| formula | symmetry | case | functional | remark | volume [Å³/atom] | experiment |
|---|---|---|---|---|---|---|
| cubic AuZnAl intermetallic | F-43m | - | PBEsol | - | 17.9 | - |
| trigonal Cd2SeTe | P3m1 | - | LDA | - | 30.3 | - |
| orthorhombic cesium platinum cobalt fluoride CsPtCoF6 | Imma | - | PBE+U | - | 17.6 | - |
| gray antimony (Sb) | - | - | LDA | - | 29.7 | volume = 29.99 Å³/atom (78 K, diffraction) |
| tetragonal LaTiO2Te | P4/mmm | - | PET-OMAD-S (machine-learned potential) | - | 18.3 | - |
| CsCaIBr2 | P4/mmm | - | r2SCAN | - | 40.6 | - |
| tetragonal TiOH2 | P4/mmm | - | PET-OMat-S (machine-learned potential) | - | 12.5 | - |
| hexagonal ThAl2 intermetallic | P6/mmm | +1.2% uniaxial strain along [0001] | PBEsol | - | 22.9 | unstrained ThAl2 (P6/mmm): volume = 23.13 Å³/atom (diffraction) |
| orthorhombic Pt2GeSi | Pmc21 | -3% uniaxial strain along [010] | PET-OMat-S (machine-learned potential) | - | 15.9 | - |
| LaPbAlTiO6 | F-43m | - | PBE | - | 11.8 | - |
| monoclinic Pt3PdGe2Si2 | Pm | +1.6% uniaxial strain along [100] | r2SCAN | - | 15.8 | - |
| dhcp Al | - | at 6 GPa | optB88-vdW | - | 15.5 | Al (Fm-3m) at ambient pressure: volume = 16.60 Å³/atom (diffraction) |
| tetragonal hafnium selenide HfSe2 | I41/amd | - | SevenNet-l3i5 (machine-learned potential) | - | 26.9 | - |
| antifluorite K2ReBr6 | - | +2.4% biaxial strain in the (001) plane | r2SCAN | not the ground state | 32.4 | unstrained K2ReBr6 (Fm-3m): volume = 31.65 Å³/atom (diffraction) |
| tetragonal Fe13Mn3 intermetallic | P4/mmm | - | PBEsol | - | 10.8 | - |
| cubic Ag3Pt intermetallic | Pm-3m | +0.75% biaxial strain in the (001) plane | EAM (force field) | - | 16.0 | - |
| monoclinic Zr3Ge3N8 | C2 | -0.5% biaxial strain in the (100) plane | SevenNet-l3i5 (machine-learned potential) | - | 13.0 | - |
| tetragonal cobalt ruthenium silicide CoRuSi2 | P4mm | at 6 GPa | PET-MAD-S 1.6 (machine-learned potential) | - | 11.7 | - |
| monoclinic SnGe3Te4 | Pm | - | rev-vdW-DF2 | - | 29.1 | - |
| TiVGeSi3 | C2 | -1.2% uniaxial strain along [100] | PBE | - | 13.8 | - |
| trigonal PbSi3C2Ge2 | P3m1 | at 6 GPa | GFN1-xTB (tight binding) | - | 16.3 | - |
| monoclinic TiSi2O6 | C2 | - | MACE-MPA-0+D3(BJ) (machine-learned potential) | - | 14.4 | - |
| Mg5Zn2O7 | I4/mmm | +1.2% uniaxial strain along [001] | SevenNet-l3i5 (machine-learned potential) | - | 9.9 | - |
| tetragonal hafnium oxide HfO2 | P42/nmc | +2% biaxial strain in the (110) plane | CHGNet 0.3.0+D3(BJ) (machine-learned potential) | - | 11.4 | unstrained HfO2 (P21/c): volume = 11.53 Å³/atom (diffraction) |